Simulation summary

Zr substituting for Sb (site 2 of 2) in hexagonal GeSb4Te7 (P-3m1) (1 in 16) was studied in r2SCAN+rVV10, where its lattice parameter a equals 4.274 angstrom, its lattice parameter c equals 24.05 angstrom, its average distance from the impurity site to the 6 nearest atoms equals 2.933 angstrom and its relative change in volume per atom equals -0.101 %.
Within r2SCAN, Hg replacing Tl in monoclinic I4 In2 Rb1 Tl1 (P2/m) (1 in 4) is found to have a lattice parameter a of 8.741 angstrom, a unit-cell parameter b of 5.047 angstrom, a lattice parameter c of 8.588 angstrom, an average distance from the impurity site to the 6 nearest atoms of 3.839 angstrom and a relative change in volume per atom of -0.650 %.
Within r2SCAN, Li substituting for Au (6-fold site) in YPdAu4 (R3m) (1 in 16) is found to have a lattice parameter a of 5.397 angstrom, a lattice parameter c of 13.29 angstrom, an average distance from the impurity site to the 6 nearest atoms of 2.578 angstrom and a relative change in volume per atom of -1.399 %.
Cd substituting for Al (site 3 of 5) in ZnGa3Al12 (P4/mmm) (1 in 24) was studied in r2SCAN, where its lattice parameter a equals 3.965 angstrom, its lattice parameter c equals 16.57 angstrom, its average distance from the impurity site to the 12 nearest atoms equals 2.890 angstrom and its relative change in volume per atom equals 1.421 %.
orthorhombic Ga5 Mn1 Sc6 (Immm) was studied in r2SCAN, where its lattice parameter a equals 4.679 angstrom, its unit-cell parameter b equals 6.596 angstrom and its lattice parameter c equals 13.99 angstrom.
K replacing Cs (next to 6 Br) in tetragonal Ag1 Br4 Cs5 (I4/mmm) (10% K) was studied in HSE06, where its lattice parameter a equals 5.217 angstrom, its lattice parameter c equals 36.84 angstrom, its average distance from the impurity site to the 6 nearest atoms equals 3.589 angstrom and its relative change in volume per atom equals -2.147 %.
monoclinic Al1 As1 O4 (P2$_1$) was studied in HSE06, where its lattice parameter a equals 5.161 angstrom, its unit-cell parameter b equals 8.707 angstrom and its lattice parameter c equals 5.233 angstrom.
Y substituting for V (site 1 of 3) in Ba2V3O9 (P21) (1 in 6) was studied in r2SCAN, where its lattice parameter a equals 8.489 angstrom, its unit-cell parameter b equals 6.131 angstrom, its lattice parameter c equals 9.599 angstrom, its average distance from the impurity site to the 4 nearest atoms equals 2.167 angstrom and its relative change in volume per atom equals 12.33 %.
Within r2SCAN, tetragonal Mn2 Pt9 W1 (P4/mmm) is found to have a lattice parameter a of 3.927 angstrom and a lattice parameter c of 11.79 angstrom.
Ni replacing Ir in hexagonal Co1 Ir1 Ru2 (P$\bar{6}$m2) (25% Ni) was studied in PBEsol, where its lattice parameter a equals 2.660 angstrom, its lattice parameter c equals 16.49 angstrom, its average distance from the impurity site to the 12 nearest atoms equals 2.601 angstrom and its relative change in volume per atom equals -1.664 %.
Pt replacing Ag (next to 5 Ag, 4 Sc and 1 Ti) in tetragonal Ag4 Sc1 Ti1 (P4/mmm) (1 in 16) was studied in r2SCAN, where its lattice parameter a equals 3.455 angstrom, its lattice parameter c equals 8.853 angstrom, its average distance from the impurity site to the 10 nearest atoms equals 2.858 angstrom and its relative change in volume per atom equals -0.597 %.
Within HSE06, MgCdTe2 (Pmn21) is found to have a lattice parameter a of 4.611 angstrom, a unit-cell parameter b of 7.962 angstrom, a lattice parameter c of 7.530 angstrom, a crystal density of 4.708 g/cc, an average nearest-neighbour interatomic distance of 2.808 angstrom and a minimum distance between any two atoms of 2.797 angstrom.
Cl replacing F in rhombohedral F6 Mo1 Ra1 (R$\bar{3}$m) (1 in 18) was studied in r2SCAN (remark: doubtful: the cells may differ in a second way, such as a distortion that only some of them made, so their differences needn't come from the stated change), where its lattice parameter a equals 7.823 angstrom, its lattice parameter c equals 7.633 angstrom, its ⟨d$_{NN}$⟩ at the dopant site equals 2.350 angstrom and its relative change in volume per atom equals 5.260 %.
La2Ir4CuP3 (P-4m2) was studied in r2SCAN, where its lattice parameter a equals 4.143 angstrom and its lattice parameter c equals 9.887 angstrom.
tetragonal As3 Ba2 La4 N2 (I4/mmm) was studied in r2SCAN, where its lattice parameter a equals 4.917 angstrom, its lattice parameter c equals 25.84 angstrom, its crystal density equals 5.757 g/cc, its average nearest-neighbour interatomic distance equals 2.734 angstrom and its minimum distance between any two atoms equals 2.488 angstrom.
Within r2SCAN, Sb replacing Cr (site 1 of 2) in orthorhombic C2 Cr3 (Cmcm) (1 in 18) is found to have a lattice parameter a of 2.783 angstrom, a unit-cell parameter b of 9.249 angstrom, a lattice parameter c of 7.111 angstrom, an average distance from the impurity site to the 4 nearest atoms of 2.271 angstrom and a relative change in volume per atom of 3.817 %.
Within rVV10, In replacing Mo in orthorhombic Mo1 Nb2 Re1 Se8 (Pmm2) (1 in 4) is found to have a lattice parameter a of 3.467 angstrom, a unit-cell parameter b of 12.77 angstrom, a lattice parameter c of 6.031 angstrom, an average distance from the impurity site to the 6 nearest atoms of 2.769 angstrom and a relative change in volume per atom of 2.715 %.
P replacing S (site 1 of 3) in trigonal Hf1 S3 Sn1 Te1 (P3m1) (1 in 12) was studied in r2SCAN+D3(BJ), where its lattice parameter a equals 3.729 angstrom, its lattice parameter c equals 12.10 angstrom, its average distance from the impurity site to the 3 nearest atoms equals 2.577 angstrom and its relative change in volume per atom equals -3.061 %.
Pt replacing Ni in tetragonal NiCr$_2$O$_4$ (1 in 4) was studied in PBEsol (remark: doubtful), where its lattice parameter a equals 5.871 angstrom, its lattice parameter c equals 8.282 angstrom and its relative change in volume per atom equals 3.154 %.
Within r2SCAN, RuB (Immm) is found to have a lattice parameter a of 2.917 angstrom, a unit-cell parameter b of 4.933 angstrom, a lattice parameter c of 5.701 angstrom, a crystal density of 9.059 g/cc, an average nearest-neighbour interatomic distance of 1.966 angstrom and a minimum distance between any two atoms of 1.807 angstrom.
Within r2SCAN, PdCu2Si (Fmmm) is found to have a lattice parameter a of 5.056 angstrom, a unit-cell parameter b of 5.060 angstrom, a lattice parameter c of 7.842 angstrom, a crystal density of 8.661 g/cc, an average nearest-neighbour interatomic distance of 2.528 angstrom and an average distance from Pd to its 12 nearest neighbors of 2.612 angstrom.
Within r2SCAN, tetragonal Mo5 Ti2 V1 (I4/mmm) is found to have a lattice parameter a of 6.256 angstrom and a lattice parameter c of 6.233 angstrom.
Ca2RhF8 (C2/m) was studied in HSE06, where its lattice parameter a equals 9.615 angstrom, its unit-cell parameter b equals 7.303 angstrom, its lattice parameter c equals 4.537 angstrom, its crystal density equals 3.706 g/cc, its average nearest-neighbour interatomic distance equals 2.017 angstrom and its interaxial angle β in the conventional cell equals 109.5 degrees.
Within r2SCAN, tetragonal Ga4 Pd3 Pt1 Sr2 (P$\bar{4}$m2) is found to have a lattice parameter a of 4.434 angstrom and a lattice parameter c of 10.12 angstrom.
Within r2SCAN+D3(BJ), O replacing N in tetragonal At1 N1 Th1 (P4/nmm) (1 in 8) is found to have a lattice parameter a of 4.118 angstrom, a lattice parameter c of 9.655 angstrom, an average distance from the impurity site to the 4 nearest atoms of 2.402 angstrom and a relative change in volume per atom of -0.975 %.
Within HSE06, tetragonal ordered Mg$_{0.4}$Zn$_{0.6}$S (I$\bar{4}$m2) is found to have a lattice parameter a of 3.899 angstrom and a lattice parameter c of 27.67 angstrom.
As replacing Se in orthorhombic Cd1 Cu2 S2 Se2 Sn1 (Fmm2) (1 in 8) was studied in r2SCAN, where its lattice parameter a equals 8.009 angstrom, its unit-cell parameter b equals 8.089 angstrom, its lattice parameter c equals 11.25 angstrom, its average distance from the impurity site to the 4 nearest atoms equals 2.460 angstrom and its relative change in volume per atom equals -0.136 %.
Within r2SCAN, Pd replacing Ru (site 7 of 9) in trigonal Ir7 Ru9 (P3m1) (3.7% Pd) is found to have a lattice parameter a of 2.716 angstrom, a lattice parameter c of 34.67 angstrom, an average distance from the impurity site to the 12 nearest atoms of 2.705 angstrom and a relative change in volume per atom of 0.187 %.
Li4Ca3Si2N6 (C2/m) was studied in r2SCAN, where its lattice parameter a equals 5.775 angstrom, its unit-cell parameter b equals 9.680 angstrom and its lattice parameter c equals 5.958 angstrom. Measurements on it find a = 5.787 Å (single crystal, 295 K, single-crystal X-ray diffraction, on the paper's own axes).
Cl replacing O (site 4 of 4) in orthorhombic Mg3 O7 Zn4 (Imm2) (1 in 14) was studied in r2SCAN, where its lattice parameter a equals 3.286 angstrom, its unit-cell parameter b equals 23.07 angstrom, its lattice parameter c equals 4.606 angstrom, its average distance from the impurity site to the 4 nearest atoms equals 2.413 angstrom and its relative change in volume per atom equals 5.617 %.
Within r2SCAN, hexagonal Al2 Ca1 Si2 (P6$_3$/mmc) is found to have a lattice parameter a of 4.140 angstrom and a lattice parameter c of 14.25 angstrom.
Within r2SCAN, tetragonal La4 O2 Sn3 Sr2 (I4/mmm) is found to have a lattice parameter a of 5.006 angstrom, a lattice parameter c of 26.43 angstrom, a crystal density of 5.611 g/cc, an average nearest-neighbour interatomic distance of 2.781 angstrom and a minimum distance between any two atoms of 2.523 angstrom.